DFT results

Q: What does PET-OMAD-S (machine-learned potential) give for GeW2 (I4/mmm)?
A: The volume is 15.1 Å³/atom.

Task: estimate the LDA result for titanium carbide (P-6m2).
Answer: volume 10.2 Å³/atom
In experiments on TiC (Fm-3m), the volume is 10.13 Å³/atom (diffraction).

Q: What does r2SCAN give for Ga2In3YN6 (P3m1)?
A: The volume is 11.9 Å³/atom.

Q: What does PBE give for AlGaO3 (R32) (biaxial ε∥ = -3.6%, (10-10) plane)?
A: The volume is 9.0 Å³/atom.

Q: What does PET-OMat-S (machine-learned potential) give for K2CdSe2O6 (R-3m) (+1% biaxial strain in the (0001) plane)?
A: The volume is 17.4 Å³/atom.
Experimentally, unstrained K2CdSe2O6 (R-3m) has a volume of 16.14 Å³/atom (298 K, diffraction).

Q: What does r2SCAN give for Ti6CN5 (P2/m) (-1.5% uniaxial deformation along [010])?
A: The volume is 9.6 Å³/atom.

Q: What does PBE give for Sb3InO4Se2 (Amm2) (under an applied pressure of 4 GPa)?
A: The volume is 17.0 Å³/atom.

Task: estimate the Tersoff (force field) result for ordered Si0.5Ge0.5 (R-3m) (+0.5% uniaxial deformation along [0001]).
Answer: volume 21.3 Å³/atom

Task: estimate the LDA result for CoPtSi2 (Pmc21) (-2.4% uniaxial deformation along [100]).
Answer: volume 12.8 Å³/atom

Q: What does PBEsol give for YHf2Zr (P-6m2)?
A: The volume is 23.5 Å³/atom.

Task: estimate the r2SCAN+rVV10 result for AuBr (P42/ncm).
Answer: volume 27.4 Å³/atom
In experiments on it, the volume is 28.02 Å³/atom (diffraction).

Task: estimate the PET-OMat-S (machine-learned potential) result for calcium iridate (Cmcm).
Answer: volume 11.6 Å³/atom
When it is measured, the volume is 11.29 Å³/atom (2 K, diffraction).

Q: What does PBEsol give for VNF (Cmmm) (remark: not the ground state)?
A: The volume is 10.4 Å³/atom.

Task: estimate the TPSS result for wurtzite indium antimonide (P63mc) (biaxial ε∥ = +2%, (0001) plane).
Answer: volume 37.0 Å³/atom
Experiment gives unstrained InSb (F-43m) a volume of 33.85 Å³/atom (diffraction).

Q: What does PBEsol give for In5Ga3 (Pmmm)?
A: The volume is 22.7 Å³/atom.

Q: What does PBEsol give for PbSrPt2O6 (P-6m2)?
A: The volume is 14.0 Å³/atom.

Task: estimate the Stillinger-Weber (force field) result for Zn5SSe2Te2 (Imm2) (-1.6% uniaxial strain along [100]).
Answer: volume 24.4 Å³/atom

Q: What does PBEsol give for ordered Ta0.5Nb0.5C (R-3m) (+1% uniaxial deformation along [11-20])?
A: The volume is 11.0 Å³/atom.

Task: estimate the GFN1-xTB (tight binding) result for Ti2Pt2SSe7 (P3m1) (remark: doubtful: it relaxed to a cell whose proportions differ from the given one's by over 8%).
Answer: volume 18.6 Å³/atom

Q: What does r2SCAN+D3(BJ) give for ordered InP0.5As0.5 (P3m1)?
A: The volume is 26.6 Å³/atom.

Q: What does PBE give for tin disulfide (Fd-3m) (biaxial ε∥ = +1%, (001) plane)?
A: The volume is 24.7 Å³/atom.

Q: What does PBE give for ordered Hf0.75Zr0.25O2 (P-4m2) (biaxial ε∥ = -1.5%, (100) plane)?
A: The volume is 11.2 Å³/atom.

Task: estimate the PBE+D3 result for In3GaTeSe3 (P3m1).
Answer: volume 30.2 Å³/atom

Task: estimate the SevenNet-0+D3(BJ) (machine-learned potential) result for Al2GaPAs2 (Cm) (biaxial ε∥ = -2.25%, (001) plane).
Answer: volume 21.4 Å³/atom